Mg<sub>2</sub>O<sub>4</sub>Si (space group Cmc2<sub>1</sub>, orthorhombic), +2.4% biaxial strain in the (001) plane; r²SCAN; V/N 9.0 Å3/atom; vs observed: unstrained Mg2O4Si (Pnma): volume 10.37 Å³/atom (298 K, diffraction)
CaP<sub>2</sub>Zn<sub>2</sub> (space group P-3m1, trigonal); PBEsol; wavenumber of the lowest-lying optical phonon at the Brillouin zone centre (negative if imaginary) 92.75 cm-1; average lattice thermal conductivity at 300 K 6.851 W/m-K; 300 K lattice thermal conductivity (LTC) transverse to the c axis 7.837 W/m-K; mean phonon thermal conductivity κ<sub>ph</sub> at 300 K, excluding phonon-isotope scattering 7.070 W/m-K; vs observed: thermal conductivity 3.3 W/(m K) (295 K, experimental lattice thermal conductivity)